Simulation summary

[r2SCAN+U] cubic rubidium ferrite (RbFeO₂) in No. 227: density = 3.78 g/cm³, E_hull (compound itself excluded from the hull) = 85 meV/atom
[r2SCAN+U] monoclinic RbCr₂O₄ in No. 11 (remark: the magnetic order is undecided): magnetic moment = 0.71 μB/atom
[r2SCAN+U] CrIClF in Fddd: maximum altermagnetic spin splitting = 0.14 eV, mean altermagnetic band splitting = 0.022 eV, energy by which the lowest altermagnetic ordering is favored over its best non-AM competitor = 12.7 meV per magnetic atom
[PBE] hexagonal CeNi₆In₃ in No. 191: average volume per atom = 16.1 Å^3/atom
[r2SCAN+rVV10] Na2ZnGeS4 in Pc: density = 2.96 g/cm³, energy of cohesion = 3.51 eV atom⁻¹
[PBE] C14 Laves phase ZrCr₂: density = 7.13 g/cm³, E_hull (compound itself excluded from the hull) = 18 meV/atom, energy of cohesion = 4.83 eV atom⁻¹, DOS at the Fermi level = 0.69 per eV per atom; vs experiment: ZrCr2 (phase not stated): density = 6.8 g/cm³
[HSE06] rhombohedral CaBi₂Te₄ in No. 166: calculated energy gap = 1.41 eV
[r2SCAN+U] tetragonal Rb₂FeCrF₆ in No. 139: density = 4.32 g/cm³
[HSEsol] cubic Tl₃NbS₄ in No. 217: average volume per atom = 27.5 Å^3/atom
[r²SCAN] trigonal Ti₃C₂N in No. 164: magnetic moment = 0.00 μB/atom
[HSE06] orthorhombic Y(CO₃)(OH)·H₂O in No. 36: calculated energy gap = 7.02 eV
[HSE06] monoclinic Cs₄PtCN₂ in No. 8: calculated smallest direct band-gap energy E_g,dir = 2.76 eV
[G0W0 from r2SCAN] monoclinic Li₂CrVO₄ in No. 10, start: r²SCAN: QP gap E_g from r2SCAN-based G0W0 = 1.32 eV, spin-conserving E_g^dir (G0W0/r²SCAN) = 1.55 eV, energy separation between spin-up and spin-down conduction band edges from one-shot GW on r2SCAN = 0.82 eV, exchange splitting of the valence band maximum from G₀W₀ on top of r²SCAN = 0.98 eV
[HSE06] CuAlP2Se6 in P31c: calculated energy gap = 2.24 eV
[r²SCAN] orthorhombic KCuO in No. 63: E_f = -1.07 eV atom⁻¹
[HSE06] triclinic NaAg₂F₆ in No. 1: average volume per atom = 16.3 Å^3/atom
[PBE] rhombohedral K₂SrSn₄ in No. 160: magnetic moment = 0.00 μB/atom
[PBE] zincblende aluminum arsenide in No. 216: average volume per atom = 23.5 Å^3/atom; vs experiment: volume = 22.67 Å³/atom (diffraction)
[r²SCAN] orthorhombic ScPdGa₄ in No. 63: E_f = -0.52 eV atom⁻¹
[PBEsol+DMFT at 600 K with a fixed double counting, paramagnetic] tetragonal CsNi₂Te₂ in No. 139, double counting: fixed, kelvin: 600: charge gap of the paramagnetic DMFT solution = 0.0 eV, correlation-induced mass enhancement calculated with DMFT = 1.8, γ per formula unit (DMFT) = 24.1 mJ/(mol K²), largest long-lived local moment along one axis in paramagnetic DMFT = 0.3 μB, largest instantaneous local magnetic moment along one axis from DMFT = 1.02 μB
[r2SCAN+U] α-Sr₂CrO₄: saturation magnetisation μ_0M_s = 0.00 T, energy advantage of parallel spin alignment over the best alternative arrangement = -58 meV per magnetic atom
[r²SCAN] monoclinic LaYNiMnO₆ in No. 4 (remark: the magnetic order is undecided): maximum on-site magnetic moment = 2.60 μB, saturation magnetisation μ_0M_s = 0.52 T, energy advantage of parallel spin alignment over the best alternative arrangement = 0.0 meV per magnetic atom
[HSE06] wurtzite MgTe in P63mc: calculated smallest direct band-gap energy E_g,dir = 3.30 eV, density = 3.73 g/cm³, E_hull (compound itself excluded from the hull) = -506 meV/atom; vs experiment: band gap = 3.49 eV (β, wurtzite, direct), density = 3.86 g/cm³ (hexagonal)
[r2SCAN+U] LiCu9Fe10O20 in P2/m: density = 5.29 g/cm³, E_hull (compound itself excluded from the hull) = 37 meV/atom
[r2SCAN+rVV10] triclinic RbInGe₂Te₆ in No. 1: E_f = -0.38 eV atom⁻¹
[r2SCANh] orthorhombic Mg₂RuH₄ in No. 63: calculated smallest direct band-gap energy E_g,dir = 2.96 eV, density = 3.68 g/cm³, E_hull (compound itself excluded from the hull) = -45 meV/atom
[r²SCAN] LiZnSbO4 in Imma: calculated smallest direct band-gap energy E_g,dir = 2.27 eV
[PBE] vacancy-ordered double perovskite rubidium hexabromostannate in No. 225: average volume per atom = 37.0 Å^3/atom
[r²SCAN] Na2SbAsSe4 in P1: density = 4.21 g/cm³, E_hull (compound itself excluded from the hull) = 6 meV/atom, energy of cohesion = 2.91 eV atom⁻¹
[r²SCAN] cubic ZrNiCu₄ in No. 216: density = 8.63 g/cm³, E_hull (compound itself excluded from the hull) = 27 meV/atom, energy of cohesion = 4.48 eV atom⁻¹, DOS at the Fermi level = 0.31 per eV per atom
[HSE06] hexagonal SrAgAs in No. 194: average volume per atom = 25.0 Å^3/atom; vs experiment: volume = 24.55 Å³/atom (diffraction)
[r²SCAN] rhombohedral Bi₂CoTcO₆ in No. 146: maximum on-site magnetic moment = 2.48 μB, saturation magnetisation μ_0M_s = 0.00 T, energy advantage of parallel spin alignment over the best alternative arrangement = -60 meV per magnetic atom